Ba$_2$BiI (space group No. 166), La replacing Ba, site fraction 1/14 / DFT-HSE06 / calculated largest gap near E$_F$ 1.273 eV / calculated occupied-unoccupied gap 0.000 eV
VPd$_5$As (space group No. 123), Zn replacing Pd (11-fold site), site fraction 1/20 / DFT-r2SCAN / substitution energy 0.62 eV
YCu$_2$O$_4$ (space group No. 88) / DFT-r2SCAN / DOS near E$_F$ (about ±0.4 eV) 0.235 states/eV per atom / spin polarisation near the Fermi level 86.73 % / maximum local spin moment 0.322 μ_B
LaCN$_2$F(110) slab (space group No. 11), 9.4-Å-thick slab / DFT-PBEsol / E$_{surf}$ 0.52 J/m²
Fe$_3$Co(100) slab (space group No. 129), 5.6-Å-thick slab / EAM (force field) / E$_{surf}$ 1.83 J/m²
In2S3 (space group Pbam), Se substituting for S (site 2 of 3), 1 in 24 / r2SCAN+D3(BJ)-ATM / calculated largest gap near E$_F$ 1.628 eV / calculated occupied-unoccupied gap 1.628 eV; vs experiment: undoped In2S3 (I41/amd): band gap = 1.96 eV
Ba$_2$PtPd$_3$Ga$_4$ (space group No. 21), Li replacing Ga (site 2 of 3), site fraction 1/12 / DFT (LDA) (remark: doubtful: it includes the strain energy of another functional's geometry) / substitution energy 0.35 eV
Ba$_2$TiSnO$_6$ (space group No. 123) / DFT-r2SCAN / C44 115.5 GPa / isotropic Poisson ratio (VRH) 0.235 / longitudinal wave speed c$_L$ in a polycrystal 6.883 km/s / speed of sound (shear waves, polycrystal) 4.052 km/s / Debye temperature Θ$_D$ from the average sound velocity 562.1 K
Ag$_7$Al (space group No. 2), neutral vacant Ag site (site 3 of 4), 24-atom supercell / DFT-r2SCAN / average outward displacement of the defect's nearest neighbors -0.034 Å / maximum atomic displacement in the host lattice 0.088 Å
Co$_4$Se$_4$BrCl$_3$ (space group No. 1) / SCAN+rVV10 (remark: doubtful: it includes the strain energy of another functional's geometry) / ΔE$_f$ -0.66 eV per atom
Nb$_4$B$_2$SnAs(11-20) slab (space group No. 187), 6.6-Å-thick slab / SOGGA / calculated VBM–CBM gap 0.00 eV
YLu$_3$Sc$_4$In$_4$O$_2$ (space group No. 38) / DFT-r2SCAN / DOS near E$_F$ (about ±0.4 eV) 0.433 states/eV per atom / energy relative to the composition-weighted average of Y$_2$Sc$_2$In$_2$O and Lu$_2$Sc$_2$In$_2$O in their I4/mmm forms 1.146 meV per atom
NbPtSi (space group Pnma) / DFT-r2SCAN / average volume per atom 15.2 Å3/atom; vs experiment: volume = 15.00 Å³/atom (diffraction)
Ru2RhCo5 (space group P3m1), Ni substituting for Co (next to 12 Co), 20% Ni / DFT-HSE06 / DOS near E$_F$ (about ±0.4 eV) 0.509 states/eV per atom / spin polarisation near the Fermi level -27.96 % / total spin magnetic moment of the cell 11.7 μ_B / maximum local spin moment 2.256 μ_B
NiAlP (space group F-43m), (110) surface, 7.7 Å film / DFT-r2SCAN / E$_{surf}$ 1.17 J/m²
ZrMoSeTe$_3$ (space group No. 156) / DFT (LDA) / DOS near E$_F$ (about ±0.4 eV) 0.388 states/eV per atom
Ba$_{12}$Sr$_3$P$_2$Te$_{13}$ (space group No. 42), near pair / vdW-DF2 (remark: doubtful: the moment doesn't fit the electron count, so bands are partly filled on this k-mesh) / calculated largest gap near E$_F$ 1.259 eV / calculated occupied-unoccupied gap 0.000 eV
CeRh$_2$B$_2$C (space group No. 139) / BEEF-vdW (remark: doubtful: it includes the strain energy of another functional's geometry) / ΔE$_f$ -0.63 eV per atom
CuGaSn$_2$O$_6$ (space group No. 146), Pb replacing Ga, site fraction 1/4 / DFT-PBEsol / substitution energy 2.46 eV
Mg$_2$Ir$_3$Zn$_6$ (space group No. 12) / DFT-r2SCAN / minimum nearest-neighbour distance 2.573 Å
Si$_4$SeS (space group No. 2) / DFT (LDA) / ΔE$_f$ -0.21 eV per atom
La$_2$Zn$_4$Ga$_3$Sn (space group No. 115), neutral B interstitial defect, relative to the pure elements, supercell of 30 atoms / vdW-DF2 (remark: doubtful: it includes the strain energy of another functional's geometry) / E$_f$ 2.97 eV
VHfTaC$_3$(110) slab (space group No. 107), 6.6-Å-thick slab / DFT-PBEsol / E$_{vac}$ − E$_F$ 3.53 eV
beta-PbO2 (space group P42/mnm), Au substituting for Pb, 1 in 8 / DFT-PBEsol / substitution energy 2.98 eV
B19 MoRh(001) slab, 9.6-Å-thick slab / DFT-HSE06 / E$_{vac}$ − E$_F$ 4.81 eV
GeSi$_7$C$_7$Sn (space group No. 8), neutral Sn antisite on the Si site (site 2 of 7), relative to the pure elements, supercell of 48 atoms / DFT-r2SCAN / E$_f$ 2.73 eV
L21 VRu$_2$Ga, neutral vanadium antisite on the Ga site, relative to the pure elements, supercell of 32 atoms / DFT-HSE06 (remark: doubtful: it includes the strain energy of another functional's geometry) / E$_f$ 1.66 eV
ecandrewsite (zinc metatitanate), Hg replacing Zn, site fraction 1/8 / DFT-HSE06 / calculated largest gap near E$_F$ 4.483 eV / calculated occupied-unoccupied gap 4.483 eV; vs experiment: undoped ZnTiO3 (R-3): band gap = 3.1 eV
NbSn$_2$S$_4$Se$_2$ (space group No. 12), nanosheet, 1 monolayer / TM / DOS near E$_F$ (about ±0.2 eV) 0.240 states/eV per atom
Ti$_2$NAs(11-20) slab (space group No. 160), 9.4-Å-thick slab / DFT-r2SCAN / DOS near E$_F$ (about ±0.2 eV) 0.435 states/eV per atom
Hf$_7$C$_3$ (space group No. 166), Y replacing Hf (site 4 of 4), site fraction 1/28 / MS0 (remark: doubtful: it includes the strain energy of another functional's geometry) / substitution energy 1.04 eV
Y$_2$Ir$_6$Al$_3$B (space group No. 187) / DFT (LDA) (remark: doubtful: it includes the strain energy of another functional's geometry) / ΔE$_f$ -0.68 eV per atom